Computed values

Within r2SCAN, Re2BC (P-6m2) is found to have a volume per atom of 10 Å3/atom. Rb3Bi7O9Te3 (P6_3) was studied in r2SCAN, where its G-modulus equals 9 GPa and its Young's modulus of elasticity equals 23 GPa. YRh2Si2 (I4/mmm) was studied in r2SCAN, where its mass density equals 7.17 g cm⁻³, its decomposition energy ΔE_d (compound minus competing phases) equals -102 meV atom⁻¹, its energy of cohesion equals 6.05 eV atom⁻¹ and its density of states at the Fermi energy equals 0.44 per eV per atom. Within r2SCAN, CoZnB (Cmcm) is found to have a volume per atom of 10 Å3/atom. Within HSE06+D3, AgRe8Te8Se8Cl31 (P1) is found to have a computed band gap including spin-orbit coupling of 2.27 eV and a decomposition energy ΔE_d (compound minus competing phases) of 20 meV atom⁻¹. The (001) surface of Mn2Pd7I (I4/mmm) (slab: large) was studied in RPBE, where its E_ad of H using RPBE equals 0.10 eV, its ΔE_CO* (RPBE) equals -0.01 eV and its ΔE(*H) − ΔE(*CO) (GGA-RPBE) equals 0.11 eV. Within r2SCAN, Al7Si4As7 (P3m1) is found to have a volume per atom of 22 Å3/atom. Ti3Al7Si2 (Immm) was studied in r2SCAN, where its ΔH_f equals -0.4 eV atom⁻¹. A neutral Fe vacancy in FeRhSi2 (P21) was studied in r2SCAN, where its change in net magnetic moment per vacancy equals 2.75 μ_B. ScZrFe2GeSi (Pmma) was studied in r2SCAN, where its B_0 equals 126 GPa. ω-Zr was studied in r2SCAN, where its volume per atom equals 23 Å3/atom. Measurements on Zr (Im-3m) find a volume of 23.72 Å³/atom (diffraction). the NbMo2O8F(001) surface (P2_1/m) was studied in HSE06, as a correction to r2SCAN+rVV10, where its IP_HSE06 equals 9.74 eV and its hybrid-functional (HSE06) electron affinity at the most stable facet equals 6.02 eV.